Simulation summary

According to r2SCAN, MnGa2Se4 (I-4) has a maximum atom-resolved spin moment of 4.436 Bohr magnetons. Measurements on it find an ordered moment of 4.8 μB (for Mn, neutron powder diffraction at 4.2 and 3 K).
At the r2SCAN level, the (100) facet of KMoPO5Cl (No. 129) (9.7 Å film) shows a maximum atom-resolved spin moment of 0.491 Bohr magnetons.